Cr-Fe-Co-Pb compound CrFeCoPb [F-43m, cubic], keeping the CrFeCoGe lattice by SCAN → density of states within about 0.2 eV of the Fermi level 0.480 states/eV per atom, mean Fermi velocity 3.013 10⁵ m/s, spin polarisation near the Fermi level 58.31 %, largest spin moment on one atom 2.048 μB
γ-CuI [F-43m, cubic] by PET-OMAD-S (machine-learned potential) (remark: without LO-TO splitting) → top optical phonon 144 cm⁻¹ [measured: highest zone-centre phonon = 126 cm⁻¹ (300 K, inelastic neutron scattering)]
Nb-Pd compound NbPd2 [Cmcm, orthorhombic] by PBEsol → electron-phonon coupling constant λ 0.454, electrons' mean free path at 300 K 4.328 nm
Sr-Mg-Al compound SrMgAl4 [P6/mmm, hexagonal], -1% strain applied along the [11-20] axis by PBEsol (remark: doubtful: the k-mesh, or the interpolation on it, may be too coarse) → energy relative to the unstrained cell -0.090 meV/atom, uniaxial stress, positive in tension 0.215 GPa